Calculated properties

Crystal & Symmetry & System & Theory & Remark & Result & observed \\
\hline
cubic intermetallic TaCoCuAl & F$\bar{4}$3m, No. 216 & - & B3PW91 & - & theoretical energy band gap 0.84 eV & - \\
trigonal AsGa$_3$P$_2$ & P3m1, No. 156 & -2.25% equibiaxial strain in (0001), other strain components zero & PBE0@PBE & - & theoretical minimum vertical band gap 3.121 eV & - \\
cubic BrCa$_2$F$_3$ & Pn$\bar{3}$m, No. 224 & - & HSE06 & doubtful: it includes the strain energy of another functional's geometry & ΔH$_{mix}$ relative to CaF$_2$ (Fm$\bar{3}$m) and CaBr$_2$ (Fm$\bar{3}$m) 373.3 meV per atom & - \\
tetragonal ordered Cd$_{0.2}$Zn$_{0.8}$S$_{0.2}$Se$_{0.8}$ & I$\bar{4}$m2, No. 119 & - & r²SCAN & - & lowest zone-centre optic mode frequency (negative when imaginary) 41.25 cm^-1; average high-frequency dielectric constant 6.278; static refractive index n(0) averaged over directions 2.506 & - \\
tetragonal HfNi$_2$P$_2$ (hafnium nickel phosphide) & I4/mmm, No. 139 & - & BEEF-vdW & - & bulk modulus 179 GPa & - \\
hexagonal intermetallic Ti$_3$Co$_2$Ir$_3$ & P$\bar{6}$2m, No. 189 & ε_[0001] = -1.2%, uniaxial & PBEsol & - & theoretical energy band gap 0.00 eV & - \\
rhombohedral AlBGa$_2$N$_4$ & R3m, No. 160 & - & HSE06 & - & theoretical minimum vertical band gap 4.251 eV; hole effective mass m$_h$* harmonically averaged over directions 0.550 m0 & - \\
rhombohedral ordered PbSe$_{0.8}$Te$_{0.2}$ & R$\bar{3}$m, No. 166 & - & optB88-vdW & doubtful: it includes the strain energy of another functional's geometry & formation energy -0.56 eV atom⁻¹ & - \\
tetragonal ordered W$_{2.5}$Mo$_{0.5}$Si & P$\bar{4}$m2, No. 115 & - & HSE12s+SOC & - & theoretical energy band gap 0.00 eV & - \\
cubic manganese monotelluride & F$\bar{4}$3m, No. 216 & - & optB88-vdW & not the ground state; without LO-TO splitting & top zone-centre optical mode 178 cm^-1 & MnTe (F-43m): highest zone-centre phonon = 190 cm⁻¹ (film, 17 K, Raman scattering) \\
orthorhombic intermetallic VCu$_2$ & Cmcm, No. 63 & - & PBEsol & - & N(E) within ~0.2 eV of E$_F$ 0.842 states/eV per atom & - \\
trigonal intermetallic CaLaAuCu & P3m1, No. 156 & - & optPBE-vdW & - & formation energy -0.42 eV atom⁻¹ & - \\
hexagonal C$_2$Nb$_4$PSi & P$\bar{6}$m2, No. 187 & - & PET-OMAD-S (machine-learned potential) & without LO-TO splitting & top zone-centre optical mode 609 cm^-1 & - \\
Ta4W & R-3m & - & r2SCAN+rVV10 & - & N(E) within ~0.2 eV of E$_F$ 1.014 states/eV per atom & - \\
tetragonal ordered Hg$_{0.5}$Zn$_{0.5}$SnSb$_2$ & I$\bar{4}$, No. 82 & sheared by +4.5% between the [110] and [001] axes & GAM & - & theoretical energy band gap 0.00 eV & - \\
rhombohedral intermetallic BaRh$_2$In & R$\bar{3}$m, No. 166 & - & r²SCAN & - & D$_{calc}$ 7.338 g/cm³; average distance from each atom to its closest neighbor 2.755 angstrom; unit cell dimension a 4.649 angstrom; c-axis lattice parameter 16.61 angstrom; average In-site bond length (6 nearest neighbors) 2.690 angstrom & - \\
rhombohedral Ba$_3$In$_4$O$_9$ (barium indium oxide) & R32, No. 155 & - & MGGAC & - & average electron effective mass 0.30 m0 & - \\
Ru2Ti3Al & Amm2 & - & r²SCAN & - & D$_{calc}$ 6.863 g/cm³; average distance from each atom to its closest neighbor 2.613 angstrom; unit cell dimension a 4.351 angstrom; unit-cell edge length b 4.356 angstrom; c-axis lattice parameter 9.517 angstrom; mean separation ⟨d⟩ between aluminum and its 14 closest neighbors 2.887 angstrom & - \\
hexagonal intermetallic YZnGa & P6$_3$mc, No. 186 & at 4 GPa & PBEsol & - & N(E) within ~0.2 eV of E$_F$ 0.169 states/eV per atom & - \\
SnHgS2 & R3m & - & r²SCAN & - & D$_{calc}$ 5.983 g/cm³; average distance from each atom to its closest neighbor 2.614 angstrom; unit cell dimension a 4.062 angstrom; c-axis lattice parameter 22.34 angstrom; average Sn-site bond length (5 nearest neighbors) 2.977 angstrom & - \\
beta-gallium monoselenide & P6$_3$/mmc, No. 194 & at 0.5 GPa & rev-vdW-DF2 & - & lowest zone-centre optic mode frequency (negative when imaginary) 21.83 cm^-1; lattice thermal conductivity at 300 K, averaged over x, y and z 14.09 W/m-K; phonon thermal conductivity κ$_{ph}$ in the plane normal to c at 300 K 19.94 W/m-K; c-axis phonon thermal conductivity κ$_{ph}$ at T = 300 K 2.385 W/m-K; average lattice thermal conductivity of the isotopically pure crystal at 300 K 14.73 W/m-K & GaSe (P-6m2) at ambient pressure: thermal conductivity = 16.2 W/(m K) (single crystal, in the basal plane, 300 K, read from curves of Guseinov & Rasulov 1966), thermal conductivity = 2 W/(m K) (single crystal, along c, 300 K, read from curves of Guseinov & Rasulov 1966) \\
PdPtS2 & Pmmm & - & MS-PBEl & - & theoretical minimum vertical band gap 0.231 eV & - \\
tetragonal intermetallic YZn$_2$Ga$_2$ & I4/mmm, No. 139 & - & vdW-DF3-opt2 & - & formation energy -0.44 eV atom⁻¹ & - \\
cubic intermetallic ScYAuAg & F$\bar{4}$3m, No. 216 & - & r²SCAN & - & bulk modulus 93 GPa & - \\